{"compound": "GaAl2BN4", "space_group": "I-4, no. 82", "method": "M05", "theoretical bandgap [eV]": 5.18}
{"compound": "RbNaMgO2", "space_group": "C2/c, no. 15", "system": "ε_biax = +3% in the (001) plane", "method": "HSE06", "theoretical bandgap [eV]": 3.99}
{"compound": "LuScIn4S8", "space_group": "C2/m, no. 12", "method": "HSE06", "theoretical bandgap [eV]": 0.00}
{"compound": "Ti2ZnSi", "space_group": "P4/mmm, no. 123", "method": "AM05", "theoretical bandgap [eV]": 0.00}
{"compound": "CoGe2", "space_group": "Cmce, no. 64", "system": "ε_biax = +1.5% in the (100) plane", "method": "LDA", "theoretical bandgap [eV]": 0.00, "experiment": "unstrained CoGe2 (phase not stated): band gap = 0 eV (metallic, no gap)"}
{"compound": "InGaSe2", "space_group": "P3m1, no. 156", "method": "RS-DDH", "theoretical bandgap [eV]": 1.41}
{"compound": "zircon-type LuVO4", "space_group": "I41/amd", "method": "HSE06", "theoretical bandgap [eV]": 4.48, "experiment": "band gap = 3.8 eV (single crystal)"}
{"compound": "BeCN2", "space_group": "I-42d, no. 122", "method": "r2SCAN0", "theoretical bandgap [eV]": 6.84}
{"compound": "Mg2Zn3S4Te", "space_group": "R3m, no. 160", "system": "ε_biax = +0.75% in the (0001) plane", "method": "GW (G₀W₀@r2SCAN)", "theoretical bandgap [eV]": 1.75}
{"compound": "SrLaAuSTe2", "space_group": "Cmcm, no. 63", "system": "ε_biax = -1.6% in the (001) plane", "method": "HSE06", "theoretical bandgap [eV]": 1.43}
{"compound": "monoclinic Cu2GeS3", "system": "+1.6% strain applied along the [001] axis", "method": "HISS", "theoretical bandgap [eV]": 1.93, "experiment": "unstrained Cu2GeS3 (Cc): band gap = 1.59 eV (exciton photoluminescence)"}
{"compound": "RbPtO6Cl", "space_group": "P312", "method": "CAM-B3LYP", "theoretical bandgap [eV]": 6.65}
{"compound": "ZrSnS2Te2", "space_group": "P3m1, no. 156", "system": "+1.5% strain applied along the [11-20] axis", "method": "r2SCAN+D3(BJ)", "theoretical bandgap [eV]": 0.00}
{"compound": "SrAg2GeS4", "space_group": "I222, no. 23", "system": "constrained to the BaAg2GeS4 lattice", "method": "HSE06", "theoretical bandgap [eV]": 1.57, "experiment": "unstrained SrAg2GeS4 (tetragonal Ag2BaGeS4 type, I-42m): band gap = 1.73 eV (powder, diffuse reflectance)"}
{"compound": "RuSn", "space_group": "Pm-3m, no. 221", "method": "rMS-RPBEl", "theoretical bandgap [eV]": 0.00}
{"compound": "GeBiTe3", "space_group": "R-3", "system": "+4.5% uniaxial strain along [1-100]", "method": "HSE06+D3(BJ)", "theoretical bandgap [eV]": 0.46}
{"compound": "Mn3GaN", "space_group": "Pm-3m, no. 221", "method": "BEEF-vdW", "theoretical bandgap [eV]": 0.00}
{"compound": "InGaN2", "space_group": "R3m, no. 160", "system": "at 8 GPa", "method": "vdW-DF2", "theoretical bandgap [eV]": 0.48, "experiment": "In0.5Ga0.5N (alloy, wurtzite, P63mc): band gap = 1.75 eV (film, 295 K, optical absorption)"}
{"compound": "RbK2ScCl6", "space_group": "R-3, no. 148", "system": "uniaxially strained by +1.5% along [11-20], zero transverse strain", "method": "DD-PBE0", "theoretical bandgap [eV]": 8.19}
{"compound": "BaSrCu2Zn2", "space_group": "P-3m1, no. 164", "method": "HSE06", "theoretical bandgap [eV]": 0.00}
{"compound": "BeZn2Se3", "space_group": "Imm2, no. 44", "method": "optPBE-vdW", "theoretical bandgap [eV]": 1.80}
{"compound": "GaAlN2", "space_group": "Cm, no. 8", "method": "HSE06", "theoretical bandgap [eV]": 4.28}
{"compound": "Ca3ZnO4", "space_group": "I4/mmm, no. 139", "method": "DD-PBE0", "theoretical bandgap [eV]": 4.97}
{"compound": "Rb2PdF5", "space_group": "P4/mmm, no. 123", "system": "ε_biax = -1.2% in the (100) plane", "method": "HSE06", "theoretical bandgap [eV]": 0.00}